DFT results

formula, space group, case, theory, result, expt.
monoclinic Ba2BiTaO6, -, biaxially strained by +2% in the (100) plane, r2SCAN, lattice parameter a 10.47 angstrom; b 6.166 angstrom; cell parameter along the c axis 6.232 angstrom; volumetric mass density 7.794 g/cm3; nearest-neighbor distance averaged over all atoms 2.180 angstrom; shortest bond length from Bi to its first coordination sphere 2.313 angstrom, -
tetragonal TmBi2O4Br, P4/mmm, biaxially strained by -1.5% in the (001) plane, PBEsol, lattice parameter a 3.788 angstrom; cell parameter along the c axis 9.219 angstrom; volumetric mass density 9.176 g/cm3; nearest-neighbor distance averaged over all atoms 2.377 angstrom; shortest bond length from O to its first coordination sphere 2.214 angstrom; longest O–X distance (X = first-shell neighbor) 2.337 angstrom, "unstrained TmBi2O4Br (P4/mmm): a = 3.853, c = 9.137 Å (diffraction)"